Experiment gives CaCl2 (Pnnm) a band gap of 10.5 eV (single crystal, XPS and quantum yield).
Task: estimate the DFT (r2SCAN) result for CaCl2 (space group P42/mnm).
Answer: theoretical band gap 5.9 eV

Q: What does hybrid DFT (HSE06) give for KNaNb2Se4 (space group P-3m1, no. 164)?
A: The theoretical band gap is 1.1 eV.

As measured, In2O3 (Ia-3) has a band gap of 2.9 eV (cubic bixbyite).
Task: estimate the hybrid DFT (HSE06) result for cubic In2O3.
Answer: theoretical band gap 2.6 eV

Q: What does HSEsol give for Rb4LiSn8TeI3Cl16 (space group P1)?
A: The theoretical band gap is 2.9 eV.

Task: estimate the hybrid DFT (HSE06) result for Cs2InSb2 (space group Cmcm, no. 63).
Answer: theoretical band gap 1.1 eV

Task: estimate the rev-vdW-DF2 result for dry ice (CO2).
Answer: theoretical band gap 6.7 eV

In experiments on SiC (R3m), the band gap is 2.73 eV (24R, indirect, exciton energy gap, free-exciton binding energy not added, low temperature, optical absorption and luminescence).
Task: estimate the TASK result for 24R-SiC.
Answer: theoretical band gap 2.4 eV

Q: What does r2SCAN+rVV10 give for TlBi3Te2 (space group P-3m1, no. 164)?
A: The theoretical band gap is 0.2 eV.

Task: estimate the hybrid DFT (HSE06) result for LiCuO (space group I4/mmm, no. 139).
Answer: theoretical band gap 2.3 eV

Task: estimate the vdW-DF-cx result for MgAs2Te2Se2 (space group Pnma, no. 62).
Answer: theoretical band gap 0.5 eV

Q: What does r2SCANh give for CuTcO4 (space group P3121, no. 152)?
A: The theoretical band gap is 1.9 eV.

Task: estimate the TASK result for CdSc2O4 (space group Pnma).
Answer: theoretical band gap 4.3 eV

Q: What does r2SCANh give for BiCuSe2 (space group R-3m, no. 166)?
A: The theoretical band gap is 0.6 eV.

Q: What does HSEsol give for Cs4NaSn8TeI3Cl16 (space group P1, no. 1)?
A: The theoretical band gap is 3.0 eV.

Q: What does DD-r2SCANH with spin-orbit coupling give for Ga2Ti6O13 (space group C2/m, no. 12)?
A: The theoretical band gap is 3.1 eV.

Q: What does r2SCAN+D4 give for GeSb4Te4 (space group P-3m1, no. 164) (remark: without spin-orbit coupling)?
A: The theoretical band gap is 0.0 eV.